DFT results

| Compound | Space group | System | Theory | Remark | Result | experiment |
|---|---|---|---|---|---|---|
| Zr3Ru | Pm-3n | - | PBE | - | volume 19.9 Å³ per atom | - |
| RbMnO2 | P21/m | - | r2SCAN+U+rVV10 | - | volume 15.4 Å³ per atom | - |
| cesium sodium neptunium sulfide CsNaNpS3 | No. 63 | - | r2SCAN | - | formation energy -1.63 eV per atom | - |
| Pb3PO2F7 | No. 38 | - | r2SCAN+rVV10 | - | density 7.19 g/cm³; energy above competing phases 21 meV/atom; cohesive energy 4.44 eV/atom | - |
| Ruddlesden-Popper K3Zn2F7 | - | - | PBE | - | formation energy -2.58 eV per atom | - |
| bismuth indium selenide Bi3InSe6 | No. 160 | - | HSE06 | - | theoretical band gap 0.98 eV | Bi1.5In0.5Se3 (alloy, R-3m): band gap = 0.6 eV (film, optical) |
| sodium nickel thallium sulfide NaNi3TlS2 | No. 166 | - | r2SCAN+rVV10 | - | volume 17.5 Å³ per atom | - |
| V6Co16Si7 | Fm-3m | - | r2SCAN | - | largest atomic moment 1.22 μB; magnetisation 0.00 T; size of the spin polarisation at Fermi level 0.0 %; lead of parallel spins over the best other order -18 meV per magnetic atom | - |
| LiCoVSiO6 | No. 5 | - | r2SCAN+U | the magnetic order is undecided | largest atomic moment 2.61 μB; magnetisation 0.31 T; lead of parallel spins over the best other order 0.0 meV per magnetic atom | - |
| CsAs2F7 | C2/m | - | r2SCAN | - | theoretical band gap 4.98 eV | - |
| radium lead oxide Ra2PbO4 | No. 139 | - | r2SCAN | - | net magnetic moment 0.00 μB per atom | - |
| NiFe2O4 (NFO) | No. 2 | transition: Néel | r2SCAN linear response | - | mean-field Néel temperature by linear response 1014 K | - |